- NiSi (space group Pmmn): DFT (PBEsol) volume 11.3 Å³/atom; vs expt.: NiSi (Pnma): volume = 12.09 Å³/atom (diffraction)
- LaMn2Ge2 (space group I4/mmm): DFT (LDA) net magnetic moment 0.71 μB/atom; vs expt.: saturation moment per atom = 0.62 μB (single crystal, 0 K, magnetization)
- ordered Cd0.5Zn0.5O (space group R-3m), at 12 GPa: DFT (LDA) (remark: doubtful: the gap is so narrow that the bands may be crossed or inverted) theoretical smallest direct gap 0.132 eV
- ordered Zr0.25Ti0.75O2 (space group P2/m): DFT (PBE) theoretical band gap 1.97 eV